Simulation summary

When ordered K2Si0.5Ge0.5P2 [I222] ([001] axis strained uniaxially by +2%) is calculated with PET-MAD-S 1.6+D3(BJ) (machine-learned potential), the volume is 27.4 Å³/atom. We ran DFT (r2SCAN) on AgAlSe2O8 [C2/m] and found that its volume is 13.0 Å³/atom. When ditin trisulfide [C2/m] is calculated with DFT (LDA), the volume is 23.0 Å³/atom. When Sn2S3 (Pnma) is measured, the volume is 23.34 Å³/atom (diffraction). We ran DFT-PBEsol on LaFeGe3 [I4mm] ((001) plane strained biaxially by -2.25%) and found that its volume is 17.8 Å³/atom. Measurements on unstrained LaFeGe3 (I4mm) find a volume of 19.01 Å³/atom (295 K, diffraction). We ran MS-B86bl on CaMgZnAl [F-43m] (at 1.5 GPa) and found that its volume is 21.2 Å³/atom. When NaBiSeTe [R3m] is calculated with hybrid DFT (HSE06), the volume is 29.8 Å³/atom. We ran hybrid DFT (HSE06) on CdZn2SeTe2 [I-4m2] and found that its volume is 28.9 Å³/atom. When In3AlP3Sb [Pmm2] is calculated with r²SCAN0, the volume is 26.0 Å³/atom.